{"compound": "RaBa3Ta2O9", "space_group": "P-6", "method": "TASK", "calculated band gap [eV]": 5.41}
{"compound": "Ba2PtHfO6 (barium platinum hafnium oxide)", "space_group": "Fm-3m, #225", "method": "HSEsol", "net magnetic moment [μB per atom]": 0.00}
{"compound": "TiMoGe (titanium molybdenum germanide)", "space_group": "Pnma, #62", "method": "DFT (r2SCAN)", "density [g/cm³]": 7.60, "cohesive energy [eV/atom]": 5.24, "states at Fermi level [per eV per atom]": 0.45}
{"compound": "NaLiV2O4 (sodium lithium vanadium oxide)", "space_group": "Cm, #8", "method": "r2SCAN+U", "volume [Å³ per atom]": 10.1}
{"compound": "TiFeGe (titanium iron germanide)", "space_group": "P-62m, #189", "method": "DFT (r2SCAN)", "bulk modulus [GPa]": 144}
{"compound": "TeSe2", "space_group": "P-3m1", "method": "HSE06 with spin-orbit coupling", "excess of the least direct gap over the band gap by HSE06 with spin-orbit coupling [eV]": 0.00, "narrowing of HSE06's band gap by spin-orbit coupling [eV]": 0.19}
{"compound": "orthorhombic FeMnP", "method": "DFT-PBE", "largest atomic moment [μB]": 2.44, "magnetisation [T]": 0.83, "size of the spin polarisation at Fermi level [%]": 2, "lead of parallel spins over the best other order [meV per magnetic atom]": 16, "expt.": "ordered moment = 2.6 μB (for Mn)"}
{"compound": "NaFeS2 (sodium iron sulfide)", "space_group": "I-42d, #122", "method": "DFT-PBE", "density [g/cm³]": 2.58, "energy above competing phases [meV/atom]": 41, "cohesive energy [eV/atom]": 3.74}